Simulation summary

ordered Mg$_{0.25}$Zn$_{0.75}$Te (space group No. 156) / LDA / formation energy per atom: -0.48 eV/atom
CaNi (space group No. 194) / HSE06 / volume per atom: 21.9 A^3/atom
RbMgH$_{2}$Cl (space group No. 123) / vdW-DF2 / volume per atom: 19.5 A^3/atom
Ag₂HgSnTe₄ (space group I4̄2m) / PET-OMAD-S (machine-learned potential) / formation energy per atom: -0.09 eV/atom
4H-SnS$_{2}$ / HSE06+D3 / lattice parameter along the a axis: 3.648 Å / cell parameter along the c axis: 12.17 Å / calculated density: 4.329 g/cm3 / average nearest-neighbor distance: 2.557 Å / shortest S–neighbor distance in the first coordination shell: 2.557 Å / maximum distance from S to its first-shell neighbors: 2.557 Å; vs experiment: a = 3.65, c = 11.8 Å (berndtite-4H); SnS2 (hexagonal, P-3m1): density = 4.51 g/cm³
ScInS2 (space group R-3m) / PBEsol / lattice parameter along the a axis: 3.693 Å / cell parameter along the c axis: 21.96 Å / calculated density: 4.301 g/cm3 / average nearest-neighbor distance: 2.699 Å
ZrRuRhGa (space group No. 216) / r2SCAN-L / formation energy per atom: -0.77 eV/atom
GeAs2 (space group Pa-3) / r²SCAN (remark: without LO-TO splitting) / ω$_{max}$(Γ): 260 cm^-1
SnGe$_{2}$Te$_{6}$ (space group No. 15) / HSE12 / calculated energy band gap: 1.35 eV
Ga$_{5}$P$_{3}$Se$_{3}$ (space group No. 25) / r²SCAN / electron effective mass: 0.22 m₀
CuAgCdSnSe$_{4}$ (space group No. 82) / PET-OMat-S (machine-learned potential) / isotropic shear modulus μ (Hill approximation): 15.92 GPa / Young's modulus E in the Hill approximation: 43.04 GPa / stiffness matrix element C11: 61.52 GPa / stiffness matrix element C12: 43.57 GPa / stiffness matrix element C13: 41.70 GPa / stiffness matrix element C33: 59.87 GPa
Cs$_{3}$AgTe (space group No. 176), uniaxially strained by -1.5% along [0001] / r2SCAN-L / uniaxial stress (tension positive): -0.368 GPa
NbPd$_{4}$ (space group No. 87), biaxially strained by -0.5% in the (001) plane / r²SCAN (remark: without LO-TO splitting) / ω$_{max}$(Γ): 199 cm^-1
Ag$_{3}$SbTe$_{3}$ (space group No. 161) / r²SCAN / formation energy per atom: -0.08 eV/atom
AlSb (space group No. 216), biaxially strained by +0.8% in the (110) plane / rSCAN / calculated energy band gap: 1.43 eV; vs experiment: unstrained AlSb (F-43m): band gap = 1.68 eV (27 K)
CsRbNa$_{2}$BrCl$_{3}$ (space group No. 8) / HSE06 / calculated energy band gap: 5.35 eV
Ag5InF8 (space group C2/m) / HSE06 / calculated energy band gap: 2.18 eV
CaAg2SnTe4 (space group I-42m) / PBEsol / electron effective mass: 0.11 m₀
Nb2Mn3Sn (space group R-3m), on the lattice of Nb2Mn3Ge / HISS / density of electronic states g(E) within roughly 0.2 eV on either side of the Fermi level: 0.391 states/eV per atom / spin polarization near E$_{F}$: -14.35 % / maximum local spin moment: 4.149 μ_B
Ga3B4P7 (space group I-4m2), at 6 GPa / HSE06 / volume strain ε$_{V}$: -4.248 %
R-Nb$_{2}$O$_{5}$ (space group No. 12), uniaxially strained by -1% along [010] / GW (G0W0@r2SCAN) / calculated energy band gap: 3.85 eV; vs experiment: Nb2O5 (phase not stated): band gap = 3.4 eV (n-type)
MgHgZnTe$_{3}$ (space group No. 8) / PBEsol / transverse elastic wave velocity in the polycrystal: 1.618 km/s / θ$_{D}$ from elastic constants: 170.7 K
Rb$_{2}$MgI$_{4}$ (space group No. 139) / PBEsol / lowest zone-center optical phonon frequency (negative if imaginary): 21.34 cm^-1 / mean high-frequency relative permittivity: 3.443 / zero-frequency electronic refractive index (directional average): 1.856 / birefringence (n$_{e}$ − n$_{o}$): -0.035
AuPdSn (space group P4/nmm) / vdW-DF-C09 / density of electronic states g(E) within roughly 0.2 eV on either side of the Fermi level: 0.455 states/eV per atom
K$_{2}$HgSiS$_{2}$Se$_{2}$ (space group No. 5) / r²SCAN / volume per atom: 26.0 A^3/atom
Ta$_{3}$Cd (space group No. 65) / PBEsol / density of electronic states g(E) within roughly 0.2 eV on either side of the Fermi level: 0.917 states/eV per atom / mean Fermi speed: 3.947 10⁵ m/s / isotropic shear modulus μ (Hill approximation): 54.19 GPa / Young's modulus E in the Hill approximation: 146.8 GPa / Poisson's ratio (Voigt–Reuss–Hill average): 0.355 / polycrystalline P-wave velocity: 4.001 km/s
Al$_{3}$GaP$_{3}$As (space group No. 25) / r2SCAN+D3(BJ)-ATM / volume per atom: 20.8 A^3/atom
LiAgSe (space group No. 67), at the lattice parameters of LiAgS / r2SCAN-L / calculated smallest direct gap: 2.441 eV
MgTe (space group No. 166), biaxially strained by -0.5% in the (0001) plane / HSE06+D3(BJ) (remark: without LO-TO splitting) / ω$_{max}$(Γ): 277 cm^-1
BaAgBiTe$_{3}$ (space group No. 11), at the lattice parameters of BaAgBiSe$_{3}$ / r2SCANh / calculated energy band gap: 1.71 eV
W$_{2}$MoGeC$_{4}$ (space group No. 156) / PBEsol / volume per atom: 12.4 A^3/atom
Ag$_{2}$Cu$_{5}$Al (space group No. 139) / OFR2 / density of electronic states g(E) within roughly 0.2 eV on either side of the Fermi level: 0.263 states/eV per atom